h-lutetium manganite (space group P6₃cm, hexagonal) by RPBE -> volume 12.5 Å³ per atom; vs measured: volume 11.96 Å³/atom (293 K, diffraction)
yttrium scandium aluminum garnet (Y₃Sc₂Al₃O₁₂) (space group Ia-3d, cubic) by revTPSS -> volume 11.8 Å³ per atom; vs measured: volume 11.55 Å³/atom (diffraction)
inverse spinel nickel ferrite (space group Imma, orthorhombic) by RPBE -> volume 10.7 Å³ per atom
magnesium tetraboride (MgB₄) (space group Pnma, orthorhombic) by PBEsol -> volume 8.8 Å³ per atom; vs measured: volume 9.04 Å³/atom (diffraction)
spinel tricobalt tetrasulfide by PBE+D3 (remark: D3 may have made this false) -> volume 13.9 Å³ per atom; vs measured: volume 14.91 Å³/atom (diffraction)
LuNi2B2C (space group I4/mmm) by PBEsol -> volume 10.2 Å³ per atom
Na₃WO₄Cl (space group P4/nmm, tetragonal) by PBE -> volume 17.4 Å³ per atom; vs measured: volume 16.83 Å³/atom (293 K, diffraction)
TlHgCl₃ (space group Pnma, orthorhombic) by r2SCAN -> volume 28.3 Å³ per atom
C15 LuFe₂ (space group Fd-3m, cubic) by r²SCAN+D3 -> volume 15.4 Å³ per atom
tetragonal CsAuI₃ perovskite (space group I4/mmm, tetragonal) by LDA -> volume 37.1 Å³ per atom; vs measured: volume 41.49 Å³/atom (297 K, diffraction)
Eu₃In₂P₄ (space group Pnnm, orthorhombic) by revPBE+D3 -> volume 23.6 Å³ per atom; vs measured: volume 25.59 Å³/atom (90 K, diffraction)
BaDy2CuO5 (space group Pnma) by r²SCAN0 -> volume 13.4 Å³ per atom; vs measured: volume 13.81 Å³/atom (diffraction)